Calculations on orthorhombic GaAs in Pnnm, #58 with r²SCAN+rVV10 yield a volume of 23.4 Å³ per atom. Experimentally, GaAs (F-43m) has a volume of 22.59 Å³/atom (diffraction).
With r2SCAN meta-GGA, we obtain for hexagonal HgTiS₂ in P6₃/mmc, #194 a volume of 23.1 Å³ per atom.
Calculations on tetragonal La₂MoO₆ in I4̄2m, #121 with r²SCANh yield a volume of 16.5 Å³ per atom. When it is measured, the volume is 14.85 Å³/atom (diffraction).
Calculations on tetragonal Na₄Fe₃NiAs₄ in P4̄2m, #111 with r2SCAN meta-GGA yield a volume of 18.5 Å³ per atom.
With r2SCAN meta-GGA, we obtain for Cs2Rb3KTa2O8 in R3 a volume of 23.8 Å³ per atom.
Calculations on LiIn3AlGeSb3 in P1 with r2SCAN meta-GGA yield a volume of 29.3 Å³ per atom.
With r2SCAN meta-GGA, we obtain for Na2PrIO6 in P21/c a volume of 13.4 Å³ per atom.
With r2SCAN meta-GGA, we obtain for rhombohedral ScRhSe₃ in R3c, #161 a volume of 21.5 Å³ per atom.
With HSE06 hybrid DFT, we obtain for monoclinic Li₂TiO₃ in C2/c, #15 a volume of 8.6 Å³ per atom.
With HSE06 hybrid DFT, we obtain for monoclinic ZnSb₂ in P2₁/c, #14 a volume of 31.4 Å³ per atom.
With HSE06 hybrid DFT, we obtain for trigonal Ca₂Mg₂AlON₃ in P3m1, #156 a volume of 12.8 Å³ per atom.
With r²SCAN+rVV10, we obtain for Cu3Sn in Pm-3m a volume of 13.8 Å³ per atom. Experiment gives Cu3Sn (Cmcm) a volume of 14.29 Å³/atom (293 K, diffraction).
With r2SCAN meta-GGA, we obtain for monoclinic Na₂Li₂NbO₄ in P2/c, #13 a volume of 12.1 Å³ per atom.
With DFT (PBEsol), we obtain for orthorhombic HoCoSi in Pnma, #62 a volume of 15.7 Å³ per atom.
With r²SCAN+rVV10, we obtain for trigonal Ge₅Te₆Cl₈ in P3̄, #147 a volume of 31.8 Å³ per atom.
With r2SCAN meta-GGA, we obtain for tetragonal Li₂CoGa in I4̄m2, #119 a volume of 13.1 Å³ per atom.
Calculations on rhombohedral Ta₂Nb₂V₇Ge in R3̄m, #166 with r2SCAN meta-GGA yield a volume of 15.0 Å³ per atom.
With HSE06 hybrid DFT, we obtain for trigonal Lu₄In₂O₉ in P3̄c1, #165 a volume of 13.4 Å³ per atom.
Calculations on tetragonal CuO in P4₂/m, #84 with r²SCAN+U yield a volume of 10.0 Å³ per atom. Experiment gives CuO (C2/c) a volume of 10.13 Å³/atom (diffraction).
With r2SCAN meta-GGA, we obtain for monoclinic Ni₃Si₂ in P2₁/m, #11 a volume of 11.2 Å³ per atom.
With r²SCAN+rVV10, we obtain for tetragonal Tl₂InTaSe₄ in I4̄2m, #121 a volume of 30.1 Å³ per atom.
Calculations on trigonal GaAl₂C in P3m1, #156 with r2SCAN meta-GGA yield a volume of 13.9 Å³ per atom.
Calculations on orthorhombic CsNa₈Br in Amm2, #38 with optB86b-vdW yield a volume of 40.0 Å³ per atom.
With r2SCAN meta-GGA, we obtain for HfZrFe4 in F-43m a volume of 14.6 Å³ per atom.
With r2SCAN meta-GGA, we obtain for Ta3Nb3O10F8 in Cm a volume of 15.5 Å³ per atom.
Calculations on Lu2CN in P4/mmm with r2SCAN meta-GGA yield a volume of 13.8 Å³ per atom.
Calculations on orthorhombic Si₂C₅ in Pna2₁, #33 with r2SCAN meta-GGA yield a volume of 12.3 Å³ per atom.
With r²SCAN+rVV10, we obtain for K2Ge2O3 in I213 a volume of 17.9 Å³ per atom.
Calculations on BaCo(SO4)2 in P-3 with r²SCAN+U yield a volume of 13.4 Å³ per atom.
Calculations on low-temperature triclinic IrTe₂ with r²SCAN+rVV10 yield a volume of 24.3 Å³ per atom. Experimentally, IrTe2 (C2) has a volume of 23.77 Å³/atom (100 K, diffraction).
Calculations on Ag3Sn in Pm-3m with r²SCAN+rVV10 yield a volume of 18.5 Å³ per atom. As measured, Ag3Sn (Pmmn) has a volume of 18.49 Å³/atom (diffraction).
Calculations on ScAlSi in Cmcm with r2SCAN meta-GGA yield a volume of 17.2 Å³ per atom.